DFT results

Zn₃MgTe₄ in P6₃mc; GGA-PBEsol; hole mass (harmonic mean over directions) 0.270 m_e
ScGaLu₂O₆ in P-6m2, uniaxial strain ∥ [1-100]: +4.5%; vdW-DF2; hole mass (harmonic mean over directions) 1.333 m_e
cubic perovskite PbKBr₃ in Pm-3m; DFT-LDA; hole mass (harmonic mean over directions) 0.131 m_e
ilmenite-type TiMnO₃; RPBE; hole mass (harmonic mean over directions) 2.677 m_e; largest spin moment on one atom 4.314 μB [expt.: ordered moment 4.529 μB (for Mn, 5 K, neutron powder diffraction)]
BVO4 in I-4; vdW-DF (remark: doubtful); hole mass (harmonic mean over directions) 2.788 m_e
Pt₂RbCs₃Cl₁₂ in P-4m2, +4.5% [001]/[100] shear strain; GGA-PBEsol (remark: doubtful); hole mass (harmonic mean over directions) 3.546 m_e
Ti₃SrBa₂O₉ in P-3m1; LDA+U (remark: doubtful); hole mass (harmonic mean over directions) 1.132 m_e
AsTaO4 in Cmmm; GLLB-SC; hole mass (harmonic mean over directions) 1.766 m_e
dolomite MgCaC₂O₆; r²SCAN (remark: doubtful); hole mass (harmonic mean over directions) 4.125 m_e
SnHfCd₄O₈ in P2/m; GGA-PBEsol (remark: doubtful); hole mass (harmonic mean over directions) 1.424 m_e
GeSi₄C₅ in P3m1; GGA-PBEsol; hole mass (harmonic mean over directions) 0.564 m_e
ZrAl₂MgO₆ in P4/mmm; SCAN (remark: doubtful); hole mass (harmonic mean over directions) 1.630 m_e
α-GeTe in R3m, +1.6% biaxial strain in the (11-20) plane; GGA-PBE; hole mass (harmonic mean over directions) 0.222 m_e; energy relative to the unstrained cell 3.068 meV/atom; mean in-plane stress, positive in tension 1.066 GPa [expt.: GeTe (R3m): hole mass 0.3 m_e (2e+20 carriers per cm³, density-of-states)]
spinel CdY₂S₄ in Fd-3m, (001) biaxial strain, ε = +1%; GGA-PBEsol; hole mass (harmonic mean over directions) 0.551 m_e; energy relative to the unstrained cell 1.108 meV/atom; mean in-plane stress, positive in tension 0.722 GPa
Al₂YLaO₆ in Fm-3m; PW91; hole mass (harmonic mean over directions) 0.805 m_e
PdP₂ in C2/c, (001) biaxial strain, ε = +1.5%; DFT-LDA (remark: doubtful: the gap is so narrow that the bands may be inverted); hole mass (harmonic mean over directions) 0.713 m_e
h-BN in P63/mmc, +2% biaxial strain in the (0001) plane; GGA-PBE (remark: doubtful); hole mass (harmonic mean over directions) 0.930 m_e
wurtzite SnC in P6₃mc; GGA-PBEsol; hole mass (harmonic mean over directions) 0.242 m_e
FeBi₂ScO₆ in R3; GGA-PBE (remark: doubtful); hole mass (harmonic mean over directions) 3.046 m_e
ZnSiN₂ in P3m1; GGA-PBEsol; hole mass (harmonic mean over directions) 0.643 m_e
6H-SiC in P63mc, +1.2% biaxial strain in the (11-20) plane; GGA-PBEsol; hole mass (harmonic mean over directions) 0.663 m_e; energy relative to the unstrained cell 5.018 meV/atom; mean in-plane stress, positive in tension 6.377 GPa [expt.: SiC (6H, P63mc): hole mass 1 m_e (p-type, Hall measurements)]
Sn₃ZnO₄ in P4mm; r²SCAN; hole mass (harmonic mean over directions) 0.845 m_e
HfSi₂O₆ in C222, at the lattice parameters of TiSi₂O₆; GGA-PBEsol (remark: doubtful); hole mass (harmonic mean over directions) 1.683 m_e
HfAl₂CaO₆ in P4/mmm; GGA-PBEsol (remark: doubtful); hole mass (harmonic mean over directions) 0.790 m_e